DFT results

According to vdW-DF3-opt2, UO2 [Fm-3m] has a magnetic moment of 0.67 μB per atom. At the PBE+U level, cubic perovskite TlMnCl$_3$ [Pm-3m] (remark: in its own antiferromagnetic order) shows a magnetic moment of 0.00 μB per atom. At the r2SCAN+rVV10 level, CsCl-type HfRh shows a magnetic moment of 0.00 μB per atom. At the rVV10 level, monoclinic Eu$_2$O$_2$(SO$_4$) [C2/c] shows a magnetic moment of 1.33 μB per atom. Experimentally, Tm (P63/mmc) has a saturation moment per atom of 7.14 μB (low-temperature saturation magnetization). According to AM05, hcp Tm [P6$_3$/mmc] (remark: 4f moments left out) has a magnetic moment of 0.00 μB per atom. At the vdW-DF-cx level, cubic Pd$_2$HfGa [Fm-3m] shows a magnetic moment of 0.00 μB per atom. At the r²SCAN level, monoclinic Gd(NO$_3$)(OH)$_2$ [P2$_1$] shows a magnetic moment of 0.78 μB per atom. According to optB88-vdW, orthorhombic GdPd [Cmcm] (remark: in its own antiferromagnetic order) has a magnetic moment of 0.00 μB per atom. In experiments on CuAs2O4 (P42/mbc), the net moment is 0.15 μB/atom (at 1.85 K, by SQUID magnetometry, on randomly oriented crystals). According to HSEsol, trippkeite CuAs$_2$O$_4$ has a magnetic moment of 0.14 μB per atom. According to r2SCANh, monoclinic KEuPSe$_4$ [P2$_1$/m] has a magnetic moment of 1.00 μB per atom. According to RPBE, cubic Ba$_2$EuSbO$_6$ [Fm-3m] has a magnetic moment of 0.60 μB per atom. According to PBE, C16 Zr$_2$Ni has a magnetic moment of 0.00 μB per atom. According to revTPSS, Sm2Mn3Sb4S12 [C2/m] (remark: in its own antiferromagnetic order; 4f moments left out) has a magnetic moment of 0.00 μB per atom. Experiment gives GdFeO3 (Pnma) a saturation moment per atom of 0.0098 μB (orthoferrite, in a saturating field, weak ferromagnetic moment of canted antiferromagnet). According to r2SCAN0, orthorhombic GdFeO3 (remark: in its own antiferromagnetic order) has a magnetic moment of 0.00 μB per atom. At the HSEsol level, orthorhombic TiPd martensite shows a magnetic moment of 0.58 μB per atom. At the OFR2 level, cubic NbC shows a magnetic moment of 0.00 μB per atom.